First-principles data

trigonal Sr₃MgNb₂O₉ (strontium magnesium niobate) [P3̄m1] / r2SCAN meta-GGA / optical dielectric constant 4.25 / lowest zone-center optical phonon frequency -40 1/cm / maximum zone-center phonon frequency with LO-TO splitting 856 1/cm
rhombohedral Pb₂InTaO₆ (lead indium tantalate) [R3] / HSE06 hybrid DFT / enthalpy of formation -1.87 eV per atom
monoclinic KBe₂Br₃Cl₂ [Cm] / r2SCAN+rVV10 / magnetization M 0.00 μB per atom
Ruddlesden-Popper distrontium titanate [I4/mmm] / an independent-particle absorption spectrum (r2SCAN, shifted to HSE06's gap) / birefringence Δn at 589 nm 0.032 / refractive index n (λ = 589 nm) 2.11 / calculated optical absorption edge minus bandgap 0.32 eV
rhombohedral lanthanum nickel manganese oxide / r2SCAN+U, averaged at 300 K / average effective mass of holes 0.93 m₀
cubic Laves phase LaRu₂ / r2SCAN meta-GGA (remark: the magnetic order is undecided) / magnetization M 0.12 μB per atom
monoclinic GaAlO3 [C2/m] / an independent-particle absorption spectrum (r2SCAN, shifted to HSE06's gap) / absorption coefficient at 589 nm 0.00 per μm / birefringence Δn at 589 nm 0.027 / calculated optical absorption edge minus bandgap 0.12 eV
Na2BaPb [F-43m] / BEEF-vdW / mean atomic volume 36.3 Å^3/atom
NaLuO2 [R-3m] / r2SCAN meta-GGA / density ρ 7.31 g/cc / energy relative to competing phases -141 meV/atom / cohesive energy 5.83 eV per atom
rhombohedral Rh₂Si₃Te₃ [R3̄] / HSE06 hybrid DFT / calculated band gap 0.93 eV
Sr3H3I2Br [P4/nmm] / r2SCAN+rVV10 / bulk modulus B 25 GPa
Cd2SnSe4 [I-4] / HSE06 hybrid DFT / calculated band gap 1.66 eV
trigonal Sc₂TeO₆ (scandium tellurate) [P3̄1m] / HSE06 hybrid DFT / calculated band gap 3.71 eV
rhombohedral Th₄Si₃Te₂ [R3̄m] / r2SCAN meta-GGA / mean atomic volume 27.5 Å^3/atom
Ag3PbSeI3 [R3m] / HSE06 hybrid DFT / calculated band gap 1.64 eV
hexagonal Ti₂Ni₃Pd₃ [P6₃/mmc] / r2SCAN meta-GGA / magnetization M 0.00 μB per atom
tetragonal BiSbO₂I₂ [P4mm] / r2SCAN+rVV10 / calculated band gap 1.52 eV
rhombohedral Cs₂RbBiCl₆ [R3̄] / r2SCAN+rVV10 / magnetization M 0.00 μB per atom
cubic IrGaSi [F4̄3m] / DFT (PBEsol) / enthalpy of formation -0.41 eV per atom
Li3VO4 [P-43m] / r2SCAN meta-GGA / mean atomic volume 10.4 Å^3/atom [lab value: Li3VO4 (Pmn21): volume = 10.65 Å³/atom (diffraction)]
tetragonal YMg₂Ru₂ [I4/mmm], wavelength: 633, thickness: 10 / PBEsol, from the optical spectrum / free-carrier plasma frequency ω_p 4.40 eV
KH2PO4 [Fdd2] / r2SCAN meta-GGA / calculated band gap 6.28 eV [lab value: KH2PO4 (tetragonal paraelectric, I-42d): band gap = 7.6 eV]
CaGa2As2 [R-3m] / r2SCAN+rVV10 / electron effective mass m* 0.23 m₀
cubic LiZnSi [F4̄3m] / r2SCAN meta-GGA / density ρ 3.39 g/cc / energy relative to competing phases 179 meV/atom / cohesive energy 2.61 eV per atom / DOS at the Fermi level 0.37 per eV per atom